Computed values

When Au6InSn in P4/mmm is calculated with PBEsol, the volume is 18 Å³ per atom.

When Au in Fm-3m is calculated with PET-OMAD-S (machine-learned potential), the volume is 17 Å³ per atom. When it is measured, the volume is 16.88 Å³/atom (293 K, diffraction).